formula & symmetry & functional & remark & highest-frequency Γ mode without LO–TO splitting [cm-1] & experiment \\
\hline
BaTb$_2$ZnO$_5$ & Pnma & DFT-r2SCAN & without LO-TO splitting & 601 & - \\
cesium manganate (Cs$_2$MnO$_4$) & Pnma & r²SCAN+U & without LO-TO splitting & 930 & - \\
baddeleyite-type hafnium oxide & - & DFT-r2SCAN & without LO-TO splitting & 770 & highest zone-centre phonon = 773 cm⁻¹ (Raman scattering) \\
half-Heusler titanium nickel tin & - & DFT-r2SCAN & without LO-TO splitting & 252 & highest zone-centre phonon = 255 cm⁻¹ (Raman spectroscopy) \\